Computed values

NbPt2 (Immm), under uniaxial strain of +1% in the [010] direction by WC => near-Fermi-level density of states (DOS, window half-width ≈ 0.2 eV) 0.543 states/eV per atom, Fermi-surface average of vF 6.216 10⁵ m/s
LaLuCu2O2Te2 (P4mm) by MACE-MPA-0 (machine-learned potential) => C44 3.59 GPa, Poisson's ratio (Hill) 0.395
β-cristobalite SiO2 (I-42d) by evGW@r²SCAN => calculated VBM–CBM gap 10.1 eV; vs expt.: SiO2 (quartz, P3121): band gap = 9.0 eV (approximate)
ordered Mg0.75Zn0.25O (Pm-3m), +2% (001) biaxial strain, out-of-plane dimension fixed by PBEsol => elastic strain energy 8.170 meV per atom, average in-plane normal stress (+ tensile, − compressive) 6.941 GPa
K2Na2SnO4 (C2/m) by rVV10 => calculated VBM–CBM gap 0.9 eV
ordered ZnSe0.6S0.2Te0.2 (Cm) by CHGNet 0.3.0 (machine-learned potential) => mean atomic volume 24 Å^3/atom
D022 NbAl3 (I4/mmm), under uniaxial strain of -1.5% in the [100] direction by PBEsol => near-Fermi-level density of states (DOS, window half-width ≈ 0.2 eV) 0.158 states/eV per atom, Fermi-surface average of vF 2.965 10⁵ m/s, elastic strain energy 2.391 meV per atom, uniaxial stress (+ tensile, − compressive) -3.273 GPa
RhPt2Al2 (C2/m) by TM => mean atomic volume 15 Å^3/atom
Na2Li2SnO4 (C2/m), under uniaxial strain of +1.5% in the [100] direction by r²SCAN => mean atomic volume 12 Å^3/atom
Ca4ZnO5 (I4) by r²SCAN => mean atomic volume 13 Å^3/atom
KNa2H2F (Amm2) by HSE06+BSE => electron–hole binding energy of the lowest direct excitonic state 1.288 eV, EX (lowest bright state) 3.884 eV, n_BSE(589 nm) 1.884
Ca2ScRuO6 (Fm-3m) by mBEEF (remark: not the ground state) => calculated VBM–CBM gap 0.5 eV
CuPbBi (F-43m), under 3 GPa pressure by PBEsol => mean atomic volume 24 Å^3/atom
ZrZnAl2 (P4/mmm) by optB88-vdW => near-Fermi-level density of states (DOS, window half-width ≈ 0.2 eV) 0.250 states/eV per atom
Cu2MnSnS4 (I-4) by r²SCAN (remark: not the ground state) => total magnetic moment per atom 0.6 Bohr magnetons per atom; vs expt.: Cu2MnSnS4 (I-42m): saturation moment per atom = 0.5875 μB (in a saturating field, 1.4 K, vibrating-sample magnetometry)
MgSiAsP (I212121) by PBEsol => lowest Γ-point phonon frequency excluding acoustic modes (imaginary reported as negative) 90.25 1/cm
SrCdS2O8 (P-3m1) by PBEsol => C33 93.44 GPa, C44 19.98 GPa, Poisson's ratio (Hill) 0.360, polycrystalline longitudinal sound velocity 5.065 km/s, vt (polycrystal) 2.371 km/s, θD from the mean sound velocity 326.6 K
TiPd2 (I4/mmm), under uniaxial strain of -3% in the [001] direction by r²SCAN => lowest Γ-point phonon frequency excluding acoustic modes (imaginary reported as negative) 143.2 1/cm
ReIr5 (Cmmm), -1.5% biaxial strain in the (001) plane by r²SCAN => calculated VBM–CBM gap 0.0 eV
IrRh2Zn (I4/mmm) by PBEsol (remark: without LO-TO splitting) => highest-frequency Γ mode without LO–TO splitting 245 1/cm
Zn2As2O7 (C2/m), under 15 GPa pressure by LDA => calculated VBM–CBM gap 2.6 eV
cubic double perovskite Sr2AlTaO6 by ωB97X => mean atomic volume 12 Å^3/atom
WVS3Te (P3m1) by PBEsol (remark: doubtful: it includes the strain energy of another functional's geometry) => ΔEf -0.7 eV/atom
Sc2RuPt (P4/mmm), (100) plane strained biaxially by +2% by HSE06 => lowest Γ-point phonon frequency excluding acoustic modes (imaginary reported as negative) 122.7 1/cm
ScIn2N3 (P-3m1), (0001) plane strained biaxially by -0.75% by PBEsol => calculated Eg (direct) 1.238 eV
AuCu4Sn (F-43m) by PBEsol => near-Fermi-level density of states (DOS, window half-width ≈ 0.2 eV) 0.356 states/eV per atom
Zr5Ir (Cmmm) by PET-OMat-S (machine-learned potential) => ΔEf -0.3 eV/atom
GdNi2B2C (I4/mmm) by r²SCAN => lowest Γ-point phonon frequency excluding acoustic modes (imaginary reported as negative) 124.9 1/cm
GeSe2O8 (C2/m) by DSH+SOC => calculated VBM–CBM gap 7.2 eV
ordered PbGe0.5Si0.5O4 (C2/m) by HSE06 => calculated Eg (direct) 1.368 eV
Cd5OS4 (I-4m2) by PBEsol (remark: doubtful) => static k value 11
AgGa4AlS8 (P-42m) by r²SCAN => lowest Γ-point phonon frequency excluding acoustic modes (imaginary reported as negative) 47.20 1/cm